Computed values

| compound | space group | system | method | remark | result | lab value |
|---|---|---|---|---|---|---|
| Zr8CoPd3 | P4/mmm | on the lattice of Ti8CoPd3 | PBEsol+DMFT | - | maximum long-time d-shell magnetic moment in the paramagnetic phase 0.240 Bohr magnetons; largest instantaneous d-shell magnetic moment 1.413 Bohr magnetons; QP mass enhancement 1.076 | - |
| hexagonal LiO | P63/mmc | -3% biaxial strain in the (10-10) plane | QSGW | - | theoretical direct gap E_g,dir 7.680 eV | unstrained LiO (P63/mmc): optical gap 3.0 eV (powder, 295 K, UV/Vis diffuse reflectance) |
| Ba3SrNb2O9 | P-3m1 | - | HSE | - | theoretical direct gap E_g,dir 4.510 eV | - |
| LaPdPtGe₂ | I4̄m2 | lattice fixed to that of CaPdPtGe₂ | PBEsol+DMFT | - | maximum long-time d-shell magnetic moment in the paramagnetic phase 0.013 Bohr magnetons; largest instantaneous d-shell magnetic moment 0.745 Bohr magnetons; QP mass enhancement 1.007 | - |
| Bi₆GeTe₃Se₂ | C2/m | - | HSE | - | enthalpy of formation 0.0 eV/atom | - |
| Al₂TeSe₂ | P1 | - | PET-OMat-S (machine-learned potential) | without LO-TO splitting | ω_max(Γ) 395 cm-1 | - |
| Cr₂N | I4₁/amd | - | HSE | doubtful: it includes the strain energy of another functional's geometry | total energy with respect to the P3̄1m structure 54.77 meV per atom | - |
| Ca₂NiN₂ | I4/mmm | +3.6% shear deformation between [001] and [110] | HSE | - | theoretical bandgap 2.5 eV | - |
| LaWO₄ | C2/c | - | r²SCAN | - | mean atomic volume 14 Å³/atom | - |
| Li₂PbF₆ | R3 | - | GGA-PBEsol | - | enthalpy of formation -2.4 eV/atom | - |
| Cr | Im3̄m | - | r2SCAN+rVV10 | - | mean atomic volume 11 Å³/atom | volume 11.99 Å³/atom (diffraction) |
| FePS | P2₁/c | - | HSE | - | theoretical direct gap E_g,dir 1.758 eV | - |
| MgV₅O₁₂ | C2 | uniaxial strain ε = -2% along [100] | r²SCAN | - | total magnetic moment per atom 0.2 μB/atom | - |
| Y₃RuGa₃Ge₂ | P6̄2m | - | GGA-PBEsol | - | min. optical phonon freq. at Γ (imag. as negative) 107.4 cm-1 | - |
| moganite (SiO₂) | C2/c | +3% strain along the [100] axis, no transverse cell relaxation | r²SCAN | - | average nearest-neighbor distance 1.612 Å; shortest bond length from O to its first coordination sphere 1.609 Å; maximum first-shell bond length around oxygen 1.623 Å | - |
| CrAu5 | Cmmm | -2.4% uniaxial strain along [010] | r²SCAN | - | total magnetic moment per atom 0.7 μB/atom | - |
| ZrTa₅B₆ | C2/m | (001) plane strained biaxially by -2% | GGA-PBEsol | - | mean atomic volume 12 Å³/atom | - |
| PbZrTi₂O₇ | P2₁/m | - | MACE-MPA-0 (machine-learned potential) | - | G_VRH 54.88 GPa; polycrystalline Young's modulus (Hill) 142.6 GPa; Poisson's ratio from the Hill-averaged bulk and shear moduli 0.299; polycrystalline longitudinal sound velocity 5.806 km/s; transverse elastic wave velocity in the polycrystal 3.109 km/s; Debye temperature (elastic) 434.6 K | - |
| InGaN2 | Cmmm | - | r²SCAN | - | N(E) within ~0.2 eV of E_F 0.505 states/eV per atom | - |
| WCoGe | Pnma | - | r²SCAN | - | N(E) within ~0.4 eV of E_F 0.642 states/eV per atom | - |
| α-NbO₂ | - | (001) biaxial strain, ε_∥ = +1%, ε_⊥ = 0 | r²SCAN | - | min. optical phonon freq. at Γ (imag. as negative) 75.66 cm-1 | - |
| PbS | P6₃mc | - | GLLB-SC | - | hole eff. mass (directional harmonic avg.) 0.510 m0 | PbS (halite, Fm-3m): hole mass 0.1 m_e (density-of-states) |
| TiMoS₂Te₂ | P6̄m2 | (0001) plane strained biaxially by +0.75% | rev-vdW-DF2 | - | N(E) within ~0.2 eV of E_F 0.697 states/eV per atom; spin polarization P close to the Fermi level 27.91 %; largest atomic spin magnetic moment 0.182 Bohr magnetons; E_strain 0.925 meV per atom; average in-plane stress (σ_xx + σ_yy)/2 (tensile > 0) 1.074 GPa | - |
| RuCu₄Ag₄ | I4/mmm | - | r²SCAN | - | mean atomic volume 14 Å³/atom | - |